DFT results

r2SCAN, at 300 K with vibrations run on ZrNiSi2 (Cmcm) finished: r2SCAN volume at 300 K including vibrational effects = 14.67 Å³ per atom
r2SCAN, at 300 K with vibrations run on Ca1 Cu3 O12 Ti4 (Im-3) finished: r2SCAN volume at 300 K including vibrational effects = 10.22 Å³ per atom; vs experiment: volume = 10.09 Å³/atom (diffraction)
r2SCAN, at 300 K with vibrations run on Hf2PbC (P63/mmc) finished: r2SCAN volume at 300 K including vibrational effects = 18.10 Å³ per atom
r2SCAN, at 300 K with vibrations run on C1 Ga1 Ta3 (Cmcm) finished: r2SCAN volume at 300 K including vibrational effects = 14.69 Å³ per atom